Computed values

crystal; symmetry; system; functional; remark; result; expt.
tetragonal MnIr4; No. 87; (110) facet, 4.2 Å film; DFT-r2SCAN; not the ground state; "near-Fermi-level density of states (DOS, window half-width ≈ 0.2 eV) 1.164 states/eV per atom; spin polarisation of the electronic states near the Fermi level 26.31 %; maximum local spin moment 3.638 μB"; -
triclinic V2Se3; No. 2; (001) facet, 7.8 Å film; DFT-HSE06; "not the ground state; doubtful: this k-mesh is coarse for a metal"; electron affinity χ 4.77 eV; -
trigonal MnS2; No. 164; 2D sheet, 2 layers; LDA (VWN); -; calculated band-gap energy 0.00 eV; bulk MnS2 (Pa-3): band gap = 2.0 eV (approximate value quoted from Zhou et al.)
double perovskite Ba2ScSbO6; -; P_O, 1 in 24; RS-DDH; doubtful: the run may have ended in a false, metastable or unconverged electronic or spin state; "calculated widest DOS gap near the Fermi level EF 2.839 eV; calculated occupied-unoccupied gap 0.000 eV"; undoped Ba2ScSbO6 (Fm-3m): band gap = 4.2 eV (powder, diffuse reflectance)
hexagonal MoTe2; No. 187; -; r2SCAN+rVV10; -; "unit-cell edge length a 3.547 Å; lattice parameter c 28.72 Å; D_calc 7.455 g/cc; ⟨dNN⟩ 2.721 Å; mean layer spacing 7.180 Å"; MoTe2 (P63/mmc): density = 7.7 g/cm³
trigonal BaSbAs; No. 156; (11-20) facet, 7.2 Å film; DFT (LDA); -; work function Φ 3.42 eV; -
tetragonal La7Bi2SbN2; No. 139; As_Bi, 1 in 4; optB88-vdW; -; near-Fermi-level density of states (DOS, window half-width ≈ 0.4 eV) 0.816 states/eV per atom; -
Co5NiGa6; -; (010) film, about 12 Å thick ({110} on the underlying cubic axes), with Rh for the outermost Co; DFT-HSE06; -; calculated band-gap energy 0.00 eV; -
trigonal Cs2LiIrBr6; No. 164; -; HISS; -; electron band mass 1.12 mₑ; -
RbKMg2Bi2; P4mm; neutral antisite K on the Rb sublattice, 24-atom cell, from the pure elements; PET-OMat-S (machine-learned potential); -; E_f -0.03 eV; -
full-Heusler Co2FeAl; -; Ru_Co, 12.5% Ru; SCAN+rVV10; -; "near-Fermi-level density of states (DOS, window half-width ≈ 0.4 eV) 0.380 states/eV per atom; spin polarisation of the electronic states near the Fermi level 10.18 %; net magnetic moment of the simulation cell (spin only) 19.03 μB; maximum local spin moment 2.909 μB"; -
Ba2TbSbO6; Fm-3m; -; HSEsol; -; maximum local spin moment 5.881 μB; -